First-principles data

ScAlN2 in R-3m by DFT (r2SCAN) -> theoretical largest energy gap near the Fermi level 1.180 eV, theoretical E_LUMO − E_HOMO 1.180 eV
GeSi2N4 in P21/m, #11, Ce_{Si} center (site 1 of 2), 1 out of 8 by HSEsol -> theoretical largest energy gap near the Fermi level 3.226 eV, theoretical E_LUMO − E_HOMO 3.226 eV
MgNaBO3 in C2/c, #15 by DFT (r2SCAN) -> theoretical largest energy gap near the Fermi level 4.598 eV, theoretical E_LUMO − E_HOMO 4.598 eV
AlIn4P4As in Cm, #8, Al_{In}^{0} center (site 3 of 4), 30-atom supercell by hybrid DFT (HSE06) -> theoretical largest energy gap near the Fermi level 1.423 eV, theoretical E_LUMO − E_HOMO 1.423 eV
α-quartz SiO2 in P3121, neutral Si vacancy, 27-atom cell by HSE06@PBE -> theoretical largest energy gap near the Fermi level 3.722 eV, theoretical E_LUMO − E_HOMO 0.840 eV, M_tot per cell 4 μB, maximum local spin moment 0.609 μB; vs experiment: undoped SiO2 (α-quartz, P3121): band gap 8.9 eV
GaN (gallium nitride) in Cmc21, #36, Mg_{Ga} center, 1-in-16 doping, with +1.2% equibiaxial strain parallel to (11-20) by DFT (LDA) -> theoretical largest energy gap near the Fermi level 2.039 eV, theoretical E_LUMO − E_HOMO 0.000 eV; vs experiment: undoped GaN (adamantine): band gap 3.4 eV (300 K)
Cs4PCl in Pmc21, #26, V_{Cl}^{0} center, 24-atom supercell by DFT-PBE (remark: doubtful) -> theoretical largest energy gap near the Fermi level 0.424 eV
wurtzite aluminum arsenide by B3LYP -> theoretical largest energy gap near the Fermi level 3.054 eV, theoretical E_LUMO − E_HOMO 3.054 eV; vs experiment: AlAs (zincblende, F-43m): band gap 2.15 eV (300 K, indirect)
TiSi2O6 in C222, #21, Sb_{Ti} center, 1 out of 4 by DFT-PBEsol -> theoretical largest energy gap near the Fermi level 1.841 eV, theoretical E_LUMO − E_HOMO 0.433 eV
indium gallium aluminum nitride (InGaAl2N4) in P-42m, #111, Hg_{Al} center, 1 out of 8 by hybrid DFT (HSE06) -> theoretical largest energy gap near the Fermi level 1.552 eV, M_tot per cell 0.998 μB, maximum local spin moment 0.142 μB
SnSi4C5 in R3m, #160, C_{i}^{0} center, 30-atom supercell by HSE06@PBE -> theoretical largest energy gap near the Fermi level 1.127 eV, theoretical E_LUMO − E_HOMO 1.127 eV, M_tot per cell 2.001 μB, maximum local spin moment 0.234 μB
Al3P2As in P1, #1 by r²SCANh -> theoretical largest energy gap near the Fermi level 2.267 eV, theoretical E_LUMO − E_HOMO 2.267 eV
ScBiO2S in P-6m2 by AM05 -> theoretical largest energy gap near the Fermi level 1.716 eV, theoretical E_LUMO − E_HOMO 1.716 eV
mercury aluminum sulfide (HgAl2S4) in Fd-3m, #227, Co_{Al} center, with 6.25% cobalt by r²SCAN0 -> theoretical largest energy gap near the Fermi level 3.333 eV, theoretical E_LUMO − E_HOMO 3.333 eV
Ge3Si in P-1, neutral Ge interstitial, 32-atom cell by DFT-PBE -> theoretical largest energy gap near the Fermi level 0.239 eV, theoretical E_LUMO − E_HOMO 0.000 eV
hafnium zirconium oxide (HfZr3O8) in P-42m, #111, V_{O}^{0} center (next to 1 Hf and 1 Zr), 24-atom supercell by DFT-PBEsol -> theoretical largest energy gap near the Fermi level 2.808 eV, theoretical E_LUMO − E_HOMO 1.091 eV
cubic barium stannate, Zr_{Sn} center, 1 out of 7 by HSE06@PBE -> theoretical largest energy gap near the Fermi level 3.403 eV, theoretical E_LUMO − E_HOMO 3.403 eV; vs experiment: undoped BaSnO3 (cubic perovskite, Pm-3m): band gap 2.95 eV (single crystal, optical transmission)
lead tin telluride (Pb4SnTe5) in C2/m, #12, Sn_{Pb}^{0} center (site 1 of 2), 30-atom supercell by rSCAN -> theoretical largest energy gap near the Fermi level 0.660 eV, theoretical E_LUMO − E_HOMO 0.660 eV; vs experiment: Pb0.8Sn0.2Te (alloy, Fm-3m): band gap 0.21 eV (300 K, p-type, electrolyte contact, near-surface region, capacitance-voltage extrapolation)
cadmium zinc oxide (CdZn2O3) in P3m1, #156, Fe_{Zn} center (site 3 of 4), 1 out of 12 by HSEsol (remark: doubtful: the moment doesn't fit the electron count, so bands are partly filled on this k-mesh) -> theoretical largest energy gap near the Fermi level 1.021 eV, theoretical E_LUMO − E_HOMO 0.000 eV, M_tot per cell 4.996 μB, maximum local spin moment 4.120 μB
Ge3Si3N8 in R3, #146, Al_{Si} center, 1 out of 6 by AM05 -> theoretical largest energy gap near the Fermi level 2.753 eV, theoretical E_LUMO − E_HOMO 0.000 eV
lithium tantalum niobium sulfide (Li2TaNbS6) in R3, #146, Nb_{Li}^{0} center (site 2 of 2), 30-atom supercell by DFT (LDA) (remark: doubtful) -> theoretical largest energy gap near the Fermi level 0.280 eV
SnC3O8 in C2, #5 by HSE06@PBE -> theoretical largest energy gap near the Fermi level 4.810 eV, theoretical E_LUMO − E_HOMO 4.810 eV
cesium palladium mercury iodide (Cs2PdHgI6) in I4/mmm, #139, V_{Hg}^{0} center, 40-atom supercell by DFT-PBE -> theoretical largest energy gap near the Fermi level 0.297 eV, theoretical E_LUMO − E_HOMO 0.297 eV
Ge2Si3O10 in C2, #5 by DFT (r2SCAN) -> theoretical largest energy gap near the Fermi level 5.165 eV, theoretical E_LUMO − E_HOMO 5.165 eV